Computed values

KCu4Se3 (P4/mmm), uniaxially strained by +1.2% along [100]; r²SCAN; c 9.780 angstrom; calculated density 5.641 g/cm3; average nearest-neighbor distance 2.560 angstrom; minimum first-shell coordination distance d_min of Cu 2.416 angstrom; longest Cu–X distance (X = first-shell neighbor) 2.825 angstrom; mean lateral strain ε_lat -0.345 %; vs experimental value: unstrained KCu4Se3 (P4/mmm): a = 4.019, c = 9.72 Å
BiSbSe3 (Cm); PBE+D3(BJ); lattice parameter a 14.61 angstrom; b 4.003 angstrom; c 9.167 angstrom; calculated density 7.050 g/cm3; average nearest-neighbor distance 2.721 angstrom; conventional unit-cell parameter β 93.88 degrees
SnGe2SiO8 (Cmm2); HSEsol; computed electronic band gap 3.62 eV
CdZnSe2 (P6_3mc), biaxially strained by -1.5% in the (0001) plane; PET-OMat-S (machine-learned potential); average volume per atom 26.2 A^3/atom
Hf8C3N3 (C2/m), C2/m ordering, 67% unlike pairs; GGA-PBEsol; enthalpy of formation -1.30 eV atom⁻¹
CoNi4Si10 (R-3m); rev-vdW-DF2; density of states within about 0.4 eV of the Fermi energy 0.242 states/eV per atom
HfTiN (Cmmm), +2.4% uniaxial strain along [010], other dimensions held; rev-vdW-DF2; density of states within about 0.2 eV of the Fermi energy 0.472 states/eV per atom
Fe2ZrSi2 (I4/mmm); LAK; average volume per atom 13.9 A^3/atom
Si2CO6 (C2), at 10 GPa; HSE06@PBE; computed electronic band gap 8.76 eV
MnZnS2 (Cm); GGA-PBE; minimum first-shell coordination distance d_min of Mn 2.342 angstrom; longest Mn–X distance (X = first-shell neighbor) 2.412 angstrom
titanium ditelluride (P6_3/mmc); rev-vdW-DF2; average volume per atom 27.4 A^3/atom; vs experimental value: TiTe2 (P-3m1): volume 26.76 Å³/atom (diffraction)
Au3InSb (P2/m), -3% uniaxial strain along [001]; vdW-DF-cx; computed electronic band gap 0.00 eV
Ru3Ni (Cmc2_1), uniaxially strained by -3% along [001]; r2SCAN+rVV10; density of states within about 0.2 eV of the Fermi energy 1.010 states/eV per atom
Sr2ZrRuO6 (I4/m); LDA; density of states within about 0.2 eV of the Fermi energy 0.313 states/eV per atom; spin polarization near EF -72.95 %; maximum local spin moment 1.327 Bohr magnetons
Pt4Ga7Al (Amm2); GGA-PBEsol; enthalpy of formation -0.63 eV atom⁻¹
SiGe (R3m); GGA-PBEsol; computed electronic band gap 0.35 eV; vs experimental value: Si0.5Ge0.5 (alloy, amorphous): optical gap 1.43 eV (film, hydrogenated a-Si,Ge:H, about 50 at.% Ge, magnetron sputtered, Tauc plot)
TiTaSi4 (Amm2); GGA-PBEsol; density of states within about 0.2 eV of the Fermi energy 0.429 states/eV per atom
Pb2Zr2N3Cl3 (Pmm2); GGA-PBE; lattice parameter a 4.605 angstrom; b 11.36 angstrom; c 4.042 angstrom; calculated density 5.854 g/cm3; average nearest-neighbor distance 2.451 angstrom
AgCu5Sb2 (Amm2); SevenNet-l3i5 (machine-learned potential); average volume per atom 16.1 A^3/atom
Pb4CdSe3Te2 (Cm); PET-OMAD-S (machine-learned potential); enthalpy of formation -0.44 eV atom⁻¹
Pt3Fe2Ni (Pmm2), on the lattice of Mn3Fe2Ni; GGA-PBEsol; magnetic moment per atom 0.73 Bohr magnetons per atom
Nb2MoSi6 (C222); r²SCAN; density of states within about 0.2 eV of the Fermi energy 0.293 states/eV per atom
Cr6RuPdN2 (P4/mmm); SevenNet-l3i5 (machine-learned potential); enthalpy of formation -0.28 eV atom⁻¹
MgCo6P4 (P-6m2); r²SCAN; density of states within about 0.4 eV of the Fermi energy 0.530 states/eV per atom